First-principles data

ordered SnTe0.75Se0.25 in No. 221 by MACE-MPA-0 (machine-learned potential) → volume 31.5 Å³/atom
Zr2Ti2Fe2As3 in Imm2 by r2SCAN+rVV10 (remark: doubtful: it includes the strain energy of another functional's geometry) → energy relative to the Amm2 order -84.00 meV/atom
chalcopyrite AgAlS2, +2% biaxial strain in the (100) plane by HSE06 → volume 21.6 Å³/atom [experiment: unstrained AgAlS2 (I-42d): volume = 20.80 Å³/atom (diffraction)]
Pt4NiCu5 in No. 12 by SevenNet-l3i5 (machine-learned potential) → bulk modulus 173 GPa
Mg6Te5Se in No. 12, -1.2% uniaxial strain along [010] by WC → computed band gap 0.47 eV
BaCuPS4 in No. 82 by HSE06 → formation energy -0.94 eV/atom
Hf2NiCu3AlGa in No. 156, at 5 GPa by vdW-DF3-opt2 → computed band gap 0.00 eV
NaBe2Zn2P3 in No. 166, R-3m order with 100% unlike pairs by r2SCAN → electron effective mass 0.43 m_e
C12H8AgN5O3 in No. 5 by HSE06+D3 → volume 11.2 Å³/atom [experiment: volume = 11.46 Å³/atom (293 K, diffraction)]
Ga3AlBAs5 in No. 160, on the lattice of Ga3AlBP5 by r2SCAN+SOC → computed smallest direct gap 0.427 eV
MgB2GeO6 in R-3, +3% shear strain between [1-100] and [0001] by HSE06 → mean distance to the nearest neighbour 1.496 Å, shortest distance from O to its first shell of neighbours 1.374 Å, longest distance from O to its first shell of neighbours 1.375 Å
Fe5Si in P4/mmm by r2SCAN → formation energy -0.10 eV/atom
Cu3Ni in No. 123 by PBEsol → density of states within about 0.2 eV of the Fermi level 0.580 states/eV per atom, mean Fermi velocity 4.839 10⁵ m/s
ordered Ge1.5Si1.5N4 in No. 146, +1.5% biaxial strain in the (0001) plane by evGW0@r2SCAN → computed smallest direct gap 4.809 eV
ordered Rb0.5Na2.5As in No. 71 by PET-OMat-S (machine-learned potential) (remark: without LO-TO splitting) → highest zone-center phonon 227 cm-1
Y2Pt10Zn3Ga in No. 38 by r2SCAN → density 15.69 g/cm³, mean distance to the nearest neighbour 2.680 Å, lattice constant a 5.801 Å, lattice constant b 5.802 Å, lattice constant c 15.06 Å, mean distance from the Zn site to its 12 nearest neighbours 2.724 Å
K2InBiI6 in No. 146 by r2SCAN → elastic Debye temperature 94.21 K
Rh3Ni3Ru2Al8 in No. 123 by HISS → density of states within about 0.4 eV of the Fermi level 0.211 states/eV per atom
CrAl5 in P-62m by optB88-vdW → density of states within about 0.2 eV of the Fermi level 0.796 states/eV per atom, spin polarisation near the Fermi level -77.57 %, largest spin moment on one atom 1.111 μB
Cu2HfP2 in No. 164, -1.5% biaxial strain in the (0001) plane, other dimensions held by optB88-vdW → density of states within about 0.2 eV of the Fermi level 0.129 states/eV per atom, energy relative to the unstrained cell 7.232 meV/atom, mean in-plane stress, positive in tension -5.074 GPa
NbCo4Ti5 in P4/mmm, at 3 GPa by PBEsol (remark: doubtful) → magnetic moment 0.04 μB/atom
CrFe2Rh in No. 139 by WC (remark: doubtful) → density of states within about 0.2 eV of the Fermi level 1.273 states/eV per atom, mean Fermi velocity 2.627 10⁵ m/s, spin polarisation near the Fermi level 1.59 %, largest spin moment on one atom 1.980 μB
MnGaGe in No. 129, spins alternating (100) planes by PBEsol → volume 15.0 Å³/atom
Li2PdBr6 in No. 148 by HSE12 → computed smallest direct gap 2.419 eV